compound, symmetry, system, theory, remark, result, experiment
ordered AlP0.5As0.5, P3m1, +3.6% shear strain between [1-100] and [0001], LDA, -, reciprocal of the direction-averaged inverse hole effective mass 0.331 m₀; energy difference ΔE with respect to the unstrained lattice 3.059 meV/atom; τ_shear 1.284 GPa, -
La2O4Zn, I4/mmm, -, MACE-MPA-0+D3(BJ) (machine-learned potential), -, heat of formation -2.99 eV per atom, -
ordered K2LiAs0.5P0.5, Amm2, +3% biaxial strain in the (001) plane, HSE06@PBE, -, computed direct band gap 1.494 eV, -
CaCdH2Sn, P3m1, -, MACE-MPA-0 (machine-learned potential), -, min. optical phonon freq. at Γ (imag. as negative) -44.25 1/cm, -
BiCr2LiO6, Cmm2, -, PBE+U, -, heat of formation -1.91 eV per atom, -
CuAu-ordered GaAs0.5P0.5, P-4m2, +1% biaxial strain in the (001) plane, PBE, without LO-TO splitting, highest-frequency Γ mode without LO–TO splitting 326 1/cm, -
CaH4ZnO4, -, "sheet, -1% biaxial strain in its plane", GLLB-SC, doubtful, reciprocal of the direction-averaged inverse hole effective mass 1.527 m₀, -
Co5Fe6WY, Imm2, -, PBE, -, net spin moment 1.38 μ_B/atom, -
SrPd2As2, I4/mmm, -, r2SCAN, -, heat of formation -0.85 eV per atom, -
pyrochlore Lu2O7Ti2, -, -3% biaxial strain in the (001) plane, PBEsol, -, ρ 7.907 g/cm3; average nearest-neighbour interatomic distance 1.975 angstrom; shortest Lu–neighbor distance in the first coordination shell 2.120 angstrom; maximum distance from Lu to its first-shell neighbors 2.371 angstrom; relative change in the (001) interplanar spacing 2.061 %, unstrained Lu2O7Ti2 (Fd-3m): density = 7290 kg/m³
FeNi2Rh, Pmm2, -, PBE, -, ρ 9.460 g/cm3; average nearest-neighbour interatomic distance 2.531 angstrom; length of lattice vector a 3.611 angstrom; unit-cell edge length b 3.671 angstrom; c 7.312 angstrom; average of the 12 shortest interatomic distances from the Rh site 2.604 angstrom, -
Mo2N, R-3m, -, r²SCAN+rVV10, -, mean density of states in a window of roughly ±0.2 eV centred on E_F 0.536 states/eV per atom; average v_F 4.087 10⁵ m/s, -
PbCdSSe, R3m, at 2 GPa, PBEsol, -, length of lattice vector a 4.040 angstrom; c 19.72 angstrom; ρ 7.697 g/cm3; average nearest-neighbour interatomic distance 2.789 angstrom; shortest Se–neighbor distance in the first coordination shell 2.809 angstrom; maximum distance from Se to its first-shell neighbors 2.983 angstrom, -
VCo3Si4, R3, -, SevenNet-l3i5 (machine-learned potential), -, heat of formation -0.54 eV per atom, -
TaW2PtSe8, P-6m2, -, PBE+D3(BJ), -, heat of formation -0.43 eV per atom, -
BaCo2AsPO8, R3, -, PBE, -, length of lattice vector a 4.903 angstrom; c 24.48 angstrom; ρ 4.782 g/cm3; average nearest-neighbour interatomic distance 1.803 angstrom; shortest Co–neighbor distance in the first coordination shell 2.061 angstrom; maximum distance from Co to its first-shell neighbors 2.122 angstrom, -
Al3As2Sb, P3m1, +4.5% shear strain between [11-20] and [1-100], PBE0, -, computed band gap E_g 1.75 eV, -
I3Sb, -, "ultrathin sheet, +1.6% biaxial strain in its plane", HSE06@PBE, -, computed direct band gap 3.001 eV, -
CdK2Sb2Sr, Pmc2_1, -, PBEsol, -, length of lattice vector a 4.916 angstrom; unit-cell edge length b 9.801 angstrom; c 8.144 angstrom; ρ 4.416 g/cm3; average nearest-neighbour interatomic distance 3.159 angstrom, "a = 4.932, b = 9.81, c = 8.191 Å (X-ray diffraction, on the paper's own axes)"
Ge2IrMo, P2_1, -2.4% biaxial strain in the (001) plane, PBEsol, -, cell volume per atom 14.8 Å^3/atom, -
C2SiTa, P3m1, P3m1 order with 38% unlike pairs, PBEsol, -, mean density of states in a window of roughly ±0.4 eV centred on E_F 0.315 states/eV per atom; ΔE vs. P63mc order -43.96 meV/atom, -
half-Heusler NiSbYb, -, +2.4% biaxial strain in the (001) plane, SevenNet-l3i5 (machine-learned potential), -, cell volume per atom 22.3 Å^3/atom, unstrained NiSbYb (F-43m): volume = 20.23 Å³/atom (diffraction)
ordered Mg0.75Cd0.125Zn0.125Se, Cmmm, -, LDA, -, computed direct band gap 0.192 eV, -
ordered Ge0.5SiSn0.5C, Cm, -, PBE, -, shortest Si–neighbor distance in the first coordination shell 1.903 angstrom; maximum distance from Si to its first-shell neighbors 2.025 angstrom, -
α-HgI2, P4_2/nmc, -, r²SCAN+D3(BJ), -, computed band gap E_g 1.49 eV, "band gap = 2.2 eV (red, approximate value)"
CoNi3, R-3m, -, r2SCAN, doubtful: it includes the strain energy of another functional's geometry, heat of formation 0.00 eV per atom, -
ordered PbSe0.25Te0.75, R-3m, -1.2% biaxial strain in the (0001) plane, GFN1-xTB (tight binding), -, energy difference ΔE with respect to the unstrained lattice 2.090 meV/atom; half-trace of the in-plane stress tensor (compression negative) -0.964 GPa, -
Cd4SSeTe2, R3m, +1.5% biaxial strain in the (0001) plane, PBE, -, energy difference ΔE with respect to the unstrained lattice 2.789 meV/atom; half-trace of the in-plane stress tensor (compression negative) 1.049 GPa, -
hcp Ru, P6_3/mmc, +0.5% biaxial strain in the (0001) plane, PET-OMat-S (machine-learned potential), without LO-TO splitting, highest-frequency Γ mode without LO–TO splitting 245 1/cm, -
gamma-Ge3N4, -, +1.5% biaxial strain in the (001) plane, PBEsol, -, energy difference ΔE with respect to the unstrained lattice 5.408 meV/atom; half-trace of the in-plane stress tensor (compression negative) 5.628 GPa, -
GeN2Zn, R-3m, -, PBE+D3(BJ), -, incompressibility 204 GPa, -
HfN6TaV4, P3m1, -2.4% biaxial strain in the (10-10) plane, r2SCAN, -, computed band gap E_g 0.00 eV, -